Formula & Symmetry & Method & Remark & Result & experimental value \\
\hline
AgSe3 (silver selenide) & #123 & GGA-PBE & - & bulk modulus 39 GPa & - \\
1T-HfS2 & - & CHGNet 0.3.0+D3(BJ) (machine-learned potential) & without LO-TO splitting & top optical phonon 303 cm⁻¹ & highest zone-centre phonon 340.2 cm⁻¹ (1T, 300 K, Raman scattering) \\